Calculated properties

formula; space group; case; theory; result; experimental value
Cu2SiO3 (0 5 1) surface; Imm2; outermost layer half a layer of O, subsurface Cu; r2SCAN meta-GGA; work function Φ 6.04 eV; -
yttrium oxyfluoride (1 1 -1) surface; P21/c; outermost layer F, subsurface O, from the bulk band edges; HSE06 hybrid DFT; valence band maximum below the vacuum level 7.30 eV; -
alpha-triphosphorus pentanitride; C2/c; -; r2SCAN meta-GGA; atomic volume 12.3 Å3/atom; P3N5 (Imm2): volume = 9.25 Å³/atom (diffraction)
gallium antimonide; -; Ga_Sb-Si_Sb; r2SCAN meta-GGA; association energy (positive = bound) for (Ga_Sb-Si_Sb)³⁻ from Ga_Sb²⁻ + Si_Sb¹⁻ -0.43 eV; -